Simulation summary

Crystal, Space group, Case, experiment, Functional, Remark, ω_max(Γ) [cm^-1]
NbRh3, Pm-3m, -3% biaxial strain in the (111) plane, -, PET-OMat-S (machine-learned potential), without LO-TO splitting, 261
Rb₂V₂Br₅Cl, "Amm2, #38", -, -, HSE06, not the ground state; without LO-TO splitting, 290
Sr6SnO8, Fm-3m, -, -, PBEsol, without LO-TO splitting, 484
BaHgSe₂, "Amm2, #38", -1% uniaxial strain along [100], -, r2SCAN, without LO-TO splitting, 236
O, Cmcm, at 6 GPa, -, rVV10, without LO-TO splitting, 1509
Ga4PAs2Sb, P-4m2, -, -, PET-OMat-S (machine-learned potential), without LO-TO splitting, 322
IrRh₂Pt, "I4/mmm, #139", -, -, MACE-MPA-0 (machine-learned potential), without LO-TO splitting, 199
PdCu₂, "C2/m, #12", -, -, EAM (force field), without LO-TO splitting, 246
TiFeNiAl, "F4̄3m, #216", +3% biaxial strain in the (001) plane, -, EAM (force field), without LO-TO splitting, 282
SnSi3, Pmmn, -, -, LDA, without LO-TO splitting, 494
Au₂AgZn, "P4/mmm, #123", at 4 GPa, -, PET-OMAD-S (machine-learned potential), without LO-TO splitting, 192
NbSn2S6, R-3, -, -, r²SCAN+D3(BJ), without LO-TO splitting, 343
Cu4TiTe4, I-42m, -, -, PET-OMat-S (machine-learned potential), without LO-TO splitting, 265
K₂Li₂SeTe, "P4mm, #99", +2.4% uniaxial strain along [110], -, r²SCAN+D3(BJ), without LO-TO splitting, 353
Zn₂ZrO₄, "Fd3̄m, #227", -, -, PBEsol, without LO-TO splitting, 739
Cu₂ZnSnS₄, "I4̄, #82", "+3.6% biaxial strain in the (001) plane, other dimensions held", "unstrained Cu2ZnSnS4 (I-4): highest zone-centre phonon 352 cm⁻¹ (single crystal, polarised Raman scattering)", r2SCAN, without LO-TO splitting, 311